First-principles data

At the GGA-PBEsol level, fcc Ag shows an elastic modulus C44 of 53.32 GPa, a melting point of 1193 K, an isotropic Poisson ratio (VRH) of 0.367, a longitudinal wave speed cL in a polycrystal of 3.922 km s⁻¹, a transverse wave speed cT in a polycrystalline solid of 1.800 km s⁻¹ and a Debye temperature from elastic constants of 236.6 K. In the lab, Ag (Fm-3m) shows a C44 of 43.7 GPa (single crystal, 293 K, isothermal), a melting point of 1234 K (fcc), a Poisson's ratio of 0.367 (293 K, isotropic aggregate), a longitudinal speed of sound of 3.65 km/s (polycrystal, 295 K), a transverse speed of sound of 1610 m/s (298 K) and a Debye temperature of 214 K (from elastic constants, from experimental elastic constants).
At the r2SCAN+D3(BJ) level, La3 Tl1 (Pm-3m, cubic) shows a density of electronic states g(E) within roughly 0.2 eV on either side of the Fermi level of 1.381 states/eV per atom.
According to r²SCAN, Al2 Bi1 La1 O6 (P4_2/mcm, tetragonal) ((001) plane strained biaxially by -2%) has a relative change in the (001) interplanar spacing of 1.776 %.
At the GGA-PBE level, ordered HgHf0.5Zr0.5Si (P-3m1, trigonal) shows a ρ_calc of 10.57 g/cc, a ⟨dNN⟩ of 2.804 Å, a unit cell dimension a of 4.633 Å, a lattice constant c of 6.146 Å and a mean distance d_avg of the 3 nearest atoms from the Hg site of 2.677 Å.
At the rVV10 level, Hf3 Se7 Ta1 Te1 (P3m1, trigonal) (uniaxially strained by -1.5% along [0001]) shows a density of electronic states g(E) within roughly 0.4 eV on either side of the Fermi level of 0.291 states/eV per atom, an energy difference ΔE with respect to the unstrained lattice of 0.839 meV atom⁻¹ and a σ (uniaxial, tension positive) of -0.707 GPa.
At the HSE06+D3(BJ) level, As1 Bi1 Rb6 (P4/mmm, tetragonal) (at 3 GPa) shows a calculated min. direct gap of 1.164 eV.
At the LDA level, In4Se3S (P3m1) (remark: without LO-TO splitting) shows a highest optical phonon frequency at Γ of 272 cm-1.
According to MACE-MPA-0 (machine-learned potential), delta′-NbN ((0001) plane strained biaxially by +1.6%) has a volume of 11 Å³/atom. When unstrained NbN (P63/mmc) is measured, the volume is 10.55 Å³/atom (diffraction).